Computed values

Q: What does GFN1-xTB (tight binding) give for cubic diamond (C) (+3.38% shear strain between [001] and [110]) (remark: without LO-TO splitting)?
A: The highest phonon wavenumber at q = 0 (without LO–TO splitting) is 1354 cm-1.
In the lab, unstrained C (diamond, Fd-3m) shows a highest zone-centre phonon of 1332.3 cm⁻¹ (Raman).

Task: estimate the rVV10 result for ordered Al0.5Ga0.5Se (Cm) (on the lattice of AlGaTe2) (remark: without LO-TO splitting).
Answer: highest phonon wavenumber at q = 0 (without LO–TO splitting) 354 cm-1

Q: What does HSE06 give for SnCo3Ge2 (P6/mmm) (remark: without LO-TO splitting)?
A: The highest phonon wavenumber at q = 0 (without LO–TO splitting) is 338 cm-1.

Task: estimate the PBEsol result for monoclinic AlNbO4 (+3% uniaxial strain along [010]) (remark: without LO-TO splitting).
Answer: highest phonon wavenumber at q = 0 (without LO–TO splitting) 920 cm-1

Task: estimate the HSE06 result for ordered Mg0.25Cd0.25Zn0.5 (I4/mmm) (on the lattice of MgAuZn2) (remark: without LO-TO splitting).
Answer: highest phonon wavenumber at q = 0 (without LO–TO splitting) 266 cm-1

Q: What does PET-OMAD-S (machine-learned potential) give for Nb3GaC2 (P63/mmc) (remark: without LO-TO splitting)?
A: The highest phonon wavenumber at q = 0 (without LO–TO splitting) is 629 cm-1.

Q: What does rVV10 give for Cu2TeBr6 (R-3) (-1.2% uniaxial strain along [1-100]) (remark: without LO-TO splitting)?
A: The highest phonon wavenumber at q = 0 (without LO–TO splitting) is 197 cm-1.

Task: estimate the HSE06 result for SrZn4 (I4/mmm) (remark: without LO-TO splitting).
Answer: highest phonon wavenumber at q = 0 (without LO–TO splitting) 208 cm-1

Q: What does r2SCAN give for ordered YAl0.5In0.5O3 (P21/c) (remark: without LO-TO splitting)?
A: The highest phonon wavenumber at q = 0 (without LO–TO splitting) is 667 cm-1.

Task: estimate the r2SCAN result for Si2CSn (Fmm2) (+3% biaxial strain in the (010) plane) (remark: without LO-TO splitting).
Answer: highest phonon wavenumber at q = 0 (without LO–TO splitting) 663 cm-1

Task: estimate the PBEsol result for ordered Mg0.5Cd0.5Se0.5S0.5 (Pmm2) (remark: without LO-TO splitting).
Answer: highest phonon wavenumber at q = 0 (without LO–TO splitting) 270 cm-1

Task: estimate the rev-vdW-DF2 result for 1T-HfS2 (P-3m1) (-3% uniaxial strain along [11-20]) (remark: without LO-TO splitting).
Answer: highest phonon wavenumber at q = 0 (without LO–TO splitting) 335 cm-1
Experimentally, unstrained HfS2 (P-3m1) has a highest zone-centre phonon of 338 cm⁻¹ (Raman at room temperature).

Q: What does PBEsol give for ordered Hf1.5Ti0.5Rh (P4mm) (-2.25% biaxial strain in the (001) plane, other dimensions held) (remark: without LO-TO splitting)?
A: The highest phonon wavenumber at q = 0 (without LO–TO splitting) is 285 cm-1.

Task: estimate the N12 result for In3Al3NP5 (P3m1) (remark: without LO-TO splitting).
Answer: highest phonon wavenumber at q = 0 (without LO–TO splitting) 517 cm-1

Q: What does r²SCAN+D3(BJ) give for TiSe2 (P63mc) (+1.6% biaxial strain in the (0001) plane) (remark: without LO-TO splitting)?
A: The highest phonon wavenumber at q = 0 (without LO–TO splitting) is 307 cm-1.

Q: What does PBEsol give for ordered Ba0.5Ca0.5Ga2O4 (Imm2) (remark: without LO-TO splitting)?
A: The highest phonon wavenumber at q = 0 (without LO–TO splitting) is 754 cm-1.

Q: What does r2SCAN give for cubic BAs (+3% uniaxial strain along [001]) (remark: without LO-TO splitting)?
A: The highest phonon wavenumber at q = 0 (without LO–TO splitting) is 684 cm-1.
In the lab, unstrained BAs (zinc blende, F-43m) shows a highest zone-centre phonon of 698 cm⁻¹ (single crystal, 294 K, Raman spectroscopy).

Q: What does optB88-vdW give for Ag2Pt3Zn (P4/mmm) (remark: doubtful: the result may have an error that comes from the set-up or the analysis; without LO-TO splitting)?
A: The highest phonon wavenumber at q = 0 (without LO–TO splitting) is 236 cm-1.

Q: What does vdW-DF-C09 give for Ir3Cu (P4/mmm) (remark: without LO-TO splitting)?
A: The highest phonon wavenumber at q = 0 (without LO–TO splitting) is 240 cm-1.

Task: estimate the r2SCAN result for Sr2CuZnO4 (P4/mmm) (on the lattice of Ba2CuZnO4) (remark: without LO-TO splitting).
Answer: highest phonon wavenumber at q = 0 (without LO–TO splitting) 719 cm-1

Task: estimate the r2SCAN result for BaSrMgB2S6 (Cm) (remark: without LO-TO splitting).
Answer: highest phonon wavenumber at q = 0 (without LO–TO splitting) 861 cm-1

Task: estimate the PBEsol result for Au3TaSe2Te2 (Cmm2) (remark: without LO-TO splitting).
Answer: highest phonon wavenumber at q = 0 (without LO–TO splitting) 243 cm-1

Q: What does PBEsol give for HfGeSe4 (I41/a) (remark: without LO-TO splitting)?
A: The highest phonon wavenumber at q = 0 (without LO–TO splitting) is 248 cm-1.

Q: What does PET-OMat-S (machine-learned potential) give for Ti3Co2Cu (P-3m1) (remark: without LO-TO splitting)?
A: The highest phonon wavenumber at q = 0 (without LO–TO splitting) is 276 cm-1.